{"formula": "aluminium nitride", "case": "(10-10) surface, t_film = 5.4 Å", "xc": "SCAN", "remark": "doubtful: it includes the strain energy of another functional's geometry", "surface energy [J/m²]": 2.26}
{"formula": "M'-lutetium orthotantalate", "sg": "P2/c", "case": "(010) surface, t_film = 16.2 Å", "xc": "DFT-PBE", "remark": "doubtful: it includes the strain energy of another functional's geometry", "surface energy [J/m²]": 0.62}
{"formula": "Sn3GeO8", "sg": "Immm", "case": "V_Sn^× defect (site 2 of 2), supercell size: 24 atoms", "xc": "PBE0", "remark": "doubtful", "calculated widest gap near the Fermi level [eV]": 1.948}
{"formula": "CuAuSn", "sg": "I4/mmm", "case": "Au_Cu^× defect, 30-atom host supercell, chemical potentials taken from the elemental phases", "xc": "DFT-PBEsol", "defect formation energy [eV]": 0.14}
{"formula": "TaNb3", "sg": "Fm-3m", "xc": "PET-MAD-S 1.6 (machine-learned potential)", "lowest optical phonon at the zone centre (negative if imaginary) [cm⁻¹]": 111.2}
{"formula": "wurtzite GaP", "sg": "P63mc", "expt.": "GaP (F-43m): volume 20.24 Å³/atom (diffraction)", "xc": "rSCAN", "volume [Å³ per atom]": 20.5}
{"formula": "La3Al11", "sg": "C2/m", "case": "Sc_La defect (site 2 of 2), 1 of 6 replaced", "xc": "DFT-r2SCAN", "remark": "doubtful: it includes the strain energy of another functional's geometry", "substitution energy [eV]": 0.90}
{"formula": "magnesium monosulfide", "sg": "P6_3mc", "case": "(10-10) surface, t_film = 10.5 Å", "xc": "DFT-PBE", "electron affinity [eV]": 3.97}